Simulation summary

In5GaN6 (Cm)
functional: GFN1-xTB (tight binding)
cell volume per atom: 16.5 Å^3/atom

NiRbTlF4 (I4mm, No. 107)
functional: PET-OMat-S (machine-learned potential)
cell volume per atom: 17.2 Å^3/atom

SnSi7C8 (Cm), +1% biaxial strain in the (001) plane
functional: MACE-MPA-0+D3(BJ) (machine-learned potential)
cell volume per atom: 11.1 Å^3/atom

rock salt lithium chloride (Fm-3m, No. 225)
functional: LAK
cell volume per atom: 16.6 Å^3/atom
observed: volume = 17.00 Å³/atom (diffraction)

Hf2CaBaO6 (I-42m, No. 121), at 1.5 GPa
functional: PW91
cell volume per atom: 13.9 Å^3/atom

Co2IrRu (C2/m, No. 12), -0.8% uniaxial strain along [010]
functional: PBE
cell volume per atom: 12.6 Å^3/atom

ordered W0.25Mo0.75S2 (Pmm2, No. 25), at 1.5 GPa
functional: PBE+D3(BJ)
cell volume per atom: 16.9 Å^3/atom

FeAuTe2 (Cm, No. 8), +1.5% uniaxial strain along [100]
functional: SevenNet-0 (machine-learned potential)
cell volume per atom: 28.8 Å^3/atom

gamma-GaSe (R3m)
functional: SevenNet-0+D3(BJ) (machine-learned potential)
cell volume per atom: 24.8 Å^3/atom
observed: GaSe (P63/mmc): volume = 24.13 Å³/atom (diffraction)

B2 CuSc
functional: RPBE
cell volume per atom: 17.6 Å^3/atom
observed: volume = 17.26 Å³/atom (diffraction)

alpha-Bi2SeO5 (Aem2, No. 39)
functional: r2SCAN+D3(BJ)
cell volume per atom: 15.8 Å^3/atom
observed: volume = 15.91 Å³/atom (293 K, diffraction)

YbC6 (P63/mmc)
functional: PBE+D4
cell volume per atom: 10.1 Å^3/atom

ZnGeO2 (C2/m, No. 12), at 3 GPa
functional: rev-vdW-DF2
cell volume per atom: 11.6 Å^3/atom

AgAuCd2 (Fm-3m, No. 225)
functional: PET-OMAD-S (machine-learned potential)
cell volume per atom: 18.1 Å^3/atom
observed: volume = 18.35 Å³/atom (diffraction)

rock salt gallium mononitride (Fm-3m, No. 225)
functional: PBE
cell volume per atom: 9.9 Å^3/atom
observed: GaN (P63mc): volume = 11.52 Å³/atom (diffraction)

Pb3S2Se (P-3m1)
functional: PBEsol
cell volume per atom: 26.6 Å^3/atom

NbSi4C5 (I-4m2), +1% uniaxial strain along [001]
functional: GFN1-xTB (tight binding)
cell volume per atom: 11.9 Å^3/atom

PbGeSe2 (P4mm, No. 99)
functional: rVV10
cell volume per atom: 27.6 Å^3/atom

La3CeO4 (Amm2), at 15 GPa
functional: SevenNet-l3i5 (machine-learned potential)
cell volume per atom: 18.1 Å^3/atom

MoW2TaP4 (Cm, No. 8), +0.8% biaxial strain in the (001) plane
functional: PET-OMAD-S (machine-learned potential)
cell volume per atom: 14.6 Å^3/atom

NiLiRb2F6 (Fm-3m, No. 225)
functional: PBE+U
cell volume per atom: 14.2 Å^3/atom

ilmenite-type magnesium metastannate, -1% biaxial strain in the (0001) plane
functional: rigid-ion Morse (force field)
cell volume per atom: 11.3 Å^3/atom

CuSeS (Pca2_1, No. 29), +1% biaxial strain in the (001) plane
functional: WC
cell volume per atom: 17.3 Å^3/atom

hcp elemental cadmium (P6_3/mmc, No. 194)
functional: r²SCAN
cell volume per atom: 22.4 Å^3/atom
observed: volume = 21.59 Å³/atom (diffraction)